DFT results

According to r2SCAN meta-GGA, HfTiRu2 (space group Fm-3m) (-1.2% biaxial strain in the (001) plane) has a density of 11.55 g/cm³, a mean distance to the nearest neighbour of 2.715 Å, a shortest distance from Hf to its first shell of neighbours of 2.715 Å, a longest distance from Hf to its first shell of neighbours of 2.715 Å and a strain normal to the (001) plane of 0.678 %. At the r2SCAN meta-GGA level, SrSn2 (space group P-3m1) (remark: without LO-TO splitting) shows a top optical phonon of 161 cm⁻¹. Measurements on unstrained Mn2AlB2 (Cmmm) find an ordered moment of 0.71 μB (for Mn, 1.6 K, neutron powder diffraction). According to r2SCAN+rVV10, manganese aluminum boride MAB phase (+1% strain applied along the [100] axis) has a density of states within about 0.2 eV of the Fermi level of 0.319 states/eV per atom, a spin polarisation near the Fermi level of 57.72 %, a largest spin moment on one atom of 0.522 μB, an energy relative to the unstrained cell of 0.923 meV/atom and a uniaxial stress, positive in tension of 3.602 GPa. According to DFT (PBEsol), GaAlNa2S4 (space group I-42m) (remark: doubtful) has a hole mass (harmonic mean over directions) of 0.752 m_e. According to r2SCAN meta-GGA, ZnHgCd2S4 (space group R3m) (+3% strain applied along the [1-100] axis) has a lowest optical phonon at the zone centre (negative if imaginary) of 24.28 cm⁻¹. At the B3LYP level, SnCa2GeS4 (space group P2/m) (in the Ca2SnGeSe4 lattice) (remark: without LO-TO splitting) shows a top optical phonon of 229 cm⁻¹. Measurements on AlSb (F-43m) find a band gap of 1.6 eV (300 K). According to HSE06 hybrid DFT, AlSb (space group P42/mnm) has a computed band gap of 1.33 eV. According to DFT-LDA, BiSbTi4O11 (space group Cm) has an energy of formation of -2.79 eV per atom. According to MVS, ZnCaBaSe3 (space group Cmcm) has a hole mass (harmonic mean over directions) of 0.581 m_e. In the lab, HfSe2 (P-3m1) shows a band gap of 1.22 eV (CdI2-type layered hexagonal, single crystal, 300 K, optical absorption). According to r2SCAN0, 1T-hafnium diselenide (space group P-3m1) has a computed band gap of 2.09 eV. At the BEEF-vdW level, InZnPdTi (space group F-43m) shows a volume of 17.1 Å³ per atom. At the r2SCAN+D3(BJ)-ATM level, TiNa2RbCsTe4 (space group P2) (remark: doubtful) shows a mean electron mass of 4.38 electron masses. At the r2SCAN meta-GGA level, Cs4Si2As3P (space group Cm) shows a density of 3.949 g/cm³, a mean distance to the nearest neighbour of 2.833 Å, a lattice constant a of 16.27 Å, a lattice constant b of 6.385 Å, a lattice constant c of 7.646 Å and a β of the conventional cell of 116.7 °. According to rSCAN, Bi2Al5As2Sb (space group R3m) (remark: doubtful: the gap is so narrow that the bands may be inverted) has a hole mass (harmonic mean over directions) of 0.122 m_e. At the DFT (PBEsol) level, ZnCuYMg (space group F-43m) (in the MgScCuZn lattice) (remark: without LO-TO splitting) shows a top optical phonon of 276 cm⁻¹. According to MGGAC, Sn2PbSi (space group C2/m) has a density of states within about 0.4 eV of the Fermi level of 0.135 states/eV per atom. At the HSE06 hybrid DFT level, BaIrPdO6 (space group P312) (-2.4% biaxial strain in the (0001) plane) shows a volume of 14.6 Å³ per atom. At the MS0 level, Mg3BN3 (magnesium boron nitride) (space group P4/mmm) (uniaxially strained by +2.4% along [001], zero transverse strain) shows an energy relative to the unstrained cell of 4.897 meV/atom and a uniaxial stress, positive in tension of 6.516 GPa. At the GFN1-xTB (tight binding) level, Ga2In2BAs5 (space group I-4m2) shows a volume of 22.4 Å³ per atom. At the PET-MAD-S 1.6 (machine-learned potential) level, Al2Cu2PtIrHf2 (space group P-4m2) shows a shear modulus (Hill average) of 38.21 GPa, a Young's modulus (Hill average) of 106.2 GPa, an elastic constant C11 of 216.9 GPa, an elastic constant C12 of 122.8 GPa, an elastic constant C13 of 142.4 GPa and an elastic constant C33 of 195.8 GPa. At the HSE06 hybrid DFT level, CuPdLa2Ge2 (space group P-6m2) shows a density of states within about 0.2 eV of the Fermi level of 0.351 states/eV per atom, a shear modulus (Hill average) of 39.40 GPa, a Young's modulus (Hill average) of 102.3 GPa, an elastic constant C11 of 153.5 GPa, an elastic constant C12 of 78.55 GPa and an elastic constant C13 of 49.53 GPa. At the DFT-LDA level, PdV (space group Pmma) shows an energy of formation of -0.21 eV per atom. At the DFT-LDA level, Mg2SrP2O8 (space group R-3) shows a mean electron mass of 0.44 electron masses. At the HSE06 hybrid DFT level, In2ScGaN4 (space group I4/mmm) (at 8 GPa) (remark: without LO-TO splitting) shows a top optical phonon of 636 cm⁻¹. At the DD-r2SCANH level, GaB2N2P (space group I-4m2) (-0.5% equibiaxial strain in (110)) shows a computed smallest direct gap of 2.028 eV. According to r2SCAN meta-GGA, AlGa2PAs2 (space group P3m1) (+0.75% equibiaxial strain in (0001)) has a strain normal to the (0001) plane of -0.346 %. According to LAK, zinc-blende magnesium selenide has a volume of 26.5 Å³ per atom. According to r2SCAN meta-GGA, Rb4I3BrF4 (space group Amm2) has an energy of formation of -2.00 eV per atom. At the HSEsol+SOC level, PtSnTiS6 (space group R3) (+1.2% equibiaxial strain in (0001)) shows a computed band gap of 1.16 eV. At the optB88-vdW level, NbTa2HfC4 (space group Pmm2) (in the HfTa2VC4 lattice) shows a density of states within about 0.2 eV of the Fermi level of 0.314 states/eV per atom. According to PET-OMat-S (machine-learned potential), Pd2YGe2 (space group I4/mmm) (+0.5% strain applied along the [100] axis) (remark: without LO-TO splitting) has a top optical phonon of 255 cm⁻¹. At the GW (G0W0@HSE06) level, AgInCl3Br (space group P1) shows a computed smallest direct gap of 5.201 eV.